LuNi2 Laves phase: theory against experiment

Volume: calculated: SevenNet-l3i5 (machine-learned potential) 14.63 Å³/atom; PET-OMAD-S (machine-learned potential) 14.18 Å³/atom; LDA 13.55 Å³/atom; optPBE-vdW 14.89 Å³/atom; HSE06 14.57 Å³/atom; HSEsol 14.03 Å³/atom; AM05 14.11 Å³/atom; PBE 14.81 Å³/atom; revPBE 14.94 Å³/atom; MACE-MPA-0 (machine-learned potential) 14.81 Å³/atom; PBEsol 14.08 Å³/atom; r2SCAN+rVV10 14.12 Å³/atom; r²SCAN 14.31 Å³/atom | measured: 14.81 Å³/atom (diffraction); 14.69 Å³/atom (diffraction)
Lattice constant a: calculated: PBE 7.083 Å; r²SCAN 7.003 Å; PBEsol 6.965 Å | measured: 7.064 Å (powder X-ray diffraction)